| Crystal | Symmetry | Case | Functional | Result | expt. |
|---|---|---|---|---|---|
| titanium tin sulfide TiSn2S6 | - | two-dimensional structure, strained +2.25% along both in-plane axes | PBE | E_vac − E_CBM 5.93 eV | - |
| SnGeO4 | Cmmm, No. 65 | under uniaxial strain of +3% in the [100] direction | rigid-ion Morse (force field) | atomic volume 10.8 Å³/atom | - |
| trigonal tellurium | - | biaxial ε_∥ = +1.2%, (0001) plane | LDA | atomic volume 31.4 Å³/atom | unstrained Te (P3121): volume 33.99 Å³/atom (diffraction) |
| silver cadmium tin oxide Ag2CdSnO4 | P4mm, No. 99 | - | rVV10 | atomic volume 15.9 Å³/atom | - |